C6H11NO3S (C2): calculated and measured properties

Volume
- expt.: 9.61 Å³/atom (98 K, diffraction)
- calculated, r2SCAN+rVV10: 9.23 Å³/atom